Simulation summary

compound; symmetry; system; theory; remark; result; experiment
triclinic F6 Mn1 Sn1; P-1; -; N12-SX; not the ground state; magnetic moment 0.62 μB per atom; -
hexagonal Ir1 Si1 Ti1; P-62m; -; PBEsol; doubtful; phonon-limited resistivity at 300 K 159.9 μΩ cm; -
trigonal Al1 As1 Se1 Si1; P3m1; -; r2SCAN+D4; -; volume 24.1 Å³ per atom; -
LaPdAl; P-6m2; on the lattice of LaPdGa; HSE06; -; calculated band gap 0.00 eV; -
orthorhombic As1 Sc4 Se3; Cmmm; -; vdW-DF2; -; formation energy -1.52 eV per atom; -
hexagonal Ir3 La1 Pt2; P6/mmm; -; PET-OMat-S (machine-learned potential); -; lowest optical phonon at the zone centre (negative if imaginary) 42.16 cm⁻¹; -
tetragonal Hf1 Pd6 Ti1 Zn4; I4/mmm; -; r2SCAN+D3(BJ); doubtful: the cell and its end members may not have kept one structure; energy of mixing from TiPd3Zn2 and HfPd3Zn2 in the P4/mmm structure 3.897 meV/atom; -
hexagonal tungsten disilicide; P6_222; +1% equibiaxial strain in (10-10); PET-MAD-S 1.6+D3(BJ) (machine-learned potential); -; volume 13.3 Å³ per atom; unstrained WSi2 (I4/mmm): volume 13.48 Å³/atom (diffraction)